With LDA, we obtain for a two-dimensional crystal of Bi₂PCl₂I in Pmn2₁ (1 layer) an energy of cleavage of 0.3 J/m^2. Calculations on a two-dimensional crystal of ZrSnS₄ in P2/m (1 layer) with r²SCAN+rVV10 yield a formation energy of -1.1 eV atom⁻¹. With HSE06@PBE, we obtain for the (010) surface of InGaAlAs3 in Imm2 (4.2 Å film) a calculated min. direct gap of 2.010 eV. Calculations on a neutral vacancy on the B sublattice (site 4 of 5) in AlB₅As₆ in Pm (24-atom cell) with PBE+D3 yield a calculated widest band gap in the vicinity of the Fermi level of 0.563 eV and a calculated energy separation between the highest filled and lowest empty states of 0.000 eV. With LDA, we obtain for the (010) facet of mohite (dicopper tin trisulfide) (5.7 Å film) (remark: doubtful) a work function of 5.1 eV. With HSE06+D3(BJ), we obtain for Cu substituting for Zn in MgZnSn2O6 in R3 (1 in 4) a calculated energy separation between the highest filled and lowest empty states of 0.000 eV, a total spin moment m_s of the cell of 1 μ_B and a highest spin moment of any atom of 0.693 μ_B. In the lab, NbSiAs (P4/nmm) shows a = 3.491, c = 7.899 Å (diffraction). Calculations on NbSiAs in P4/nmm with PBE yield a unit-cell parameter a of 3.509 Å, a c of 7.953 Å, a crystal density of 6.643 g/cm3, a mean distance to the closest neighbouring atom of 2.619 Å and a shortest interatomic distance of 2.481 Å. When Cu2ZnSiSe4 (wurtz-stannite, Pmn21) is measured, the band gap is 2.2 eV (300 K, indirect). Calculations on kesterite copper zinc silicon selenide with PBEsol yield a calculated widest band gap in the vicinity of the Fermi level of 0.655 eV and a calculated energy separation between the highest filled and lowest empty states of 0.655 eV. With PBE, we obtain for a Zn-for-In substitution in ordered In₀.₅Al₀.₅Sb in Pmm2 (1 in 8) a unit-cell parameter a of 5.462 Å, a b of 5.780 Å, a c of 3.247 Å, an avg. dopant–NN distance (8 neighbors) of 3.039 Å and a change in average atomic volume of -1.511 %. With PET-OMat-S (machine-learned potential), we obtain for a Zn-for-Cu substitution in AgCuAl₆ in Pmmm (1 in 4) a substitutional energy of 0.3 eV. With r2SCAN, we obtain for ordered Al₀.₇₅In₀.₂₅N in Pmmm a formation energy of -0.9 eV atom⁻¹. Experiment gives bulk GeO2 (rutile, P42/mnm) a band gap of 4.6 eV (single crystal, spectroscopic ellipsometry). Calculations on the (001) surface of alpha-cristobalite GeO2 in P41212 (14.4 Å film) with HSE06@PBE yield a calculated VBM–CBM gap of 4.1 eV. With HSE06, we obtain for a two-dimensional crystal of Hf₂Pt₂Se₇S (remark: doubtful: it includes the strain energy of another functional's geometry) an E_mix (reference: HfPtSe₄ and HfPtS₄ sheets of the same type) of 6.687 meV atom⁻¹. In experiments on unstrained CrTaO4 (alloy, P42/mnm), the band gap is 2.82 eV (UV-vis diffuse reflectance). Calculations on chromium tantalate in Cmmm (under -3% of biaxial strain in the (001) plane ({001} on the underlying tetragonal axes)) with HSE03 yield a calculated widest band gap in the vicinity of the Fermi level of 1.966 eV, a calculated energy separation between the highest filled and lowest empty states of 1.966 eV and a highest spin moment of any atom of 2.894 μ_B. Calculations on WMo3S8 in Cm with PBE+D3(BJ) yield a hole eff. mass (directional harmonic avg.) of 0.680 mₑ. With PBEsol, we obtain for a neutral O vacancy (next to 2 Hf and 1 Ti) in Hf2ZrTiO8 in Pm (24-atom cell) a calculated widest band gap in the vicinity of the Fermi level of 2.825 eV and a calculated energy separation between the highest filled and lowest empty states of 0.464 eV. Calculations on a P-for-Se substitution (next to 3 Cu and 1 Zn) in CuZnSe₂ in R3m (25% P) with PBE yield a density of electronic states g(E) within roughly 0.4 eV on either side of the Fermi level of 0.528 states/eV per atom. Measurements on bulk ZrO2 (phase not stated) find a band gap of 5.8 eV. Calculations on rutile-type zirconium dioxide(100) surface (9.7 Å film) with r2SCAN yield a calculated VBM–CBM gap of 4.5 eV. When bulk Si3N4 (Fd-3m) is measured, the band gap is 4.85 eV (powder, soft X-ray emission and absorption). Calculations on the (0001) surface of beta-Si3N4 in P63/m (7.3 Å film) with HSE06@PBE yield a calculated min. direct gap of 3.361 eV. With PET-MAD-S 1.6 (machine-learned potential), we obtain for neutral Ga on the Ru site in Ru₃Ga in P6₃/mmc (24-atom cell, Ga-rich) a formation energy of -0.5 eV. With HSE06@PBE, we obtain for magnesium germanium nitride(112̄0) surface in P3m1 (6.4 Å film) an ionization energy of 6.0 eV. With r2SCAN, we obtain for a neutral vacancy on the In sublattice in ordered In₀.₂₅Ga₀.₇₅S in P3m1 (32-atom cell) (remark: doubtful) a total spin moment m_s of the cell of 0.996 μ_B. Calculations on neutral W on the S site (next to 3 W) in a sheet of W₂MoS₆ (27-atom cell) with LDA yield a distance between the outermost atomic planes of 3.420 Å, an average outward movement of the atoms coordinating the defect site of 0.035 Å and a largest host-atom relaxation distance of 0.134 Å. With LDA, we obtain for HgCdTe2 in I-42d (remark: doubtful: the k-mesh, or the interpolation on it, may be too coarse) a c44 of 17.34 GPa, a Hill-averaged Poisson ratio of 0.387, an aggregate compressional wave velocity V_P of 3.036 km/s, a transverse wave speed c_T in a polycrystalline solid of 1.304 km/s and a θ_D from elastic constants of 136.1 K.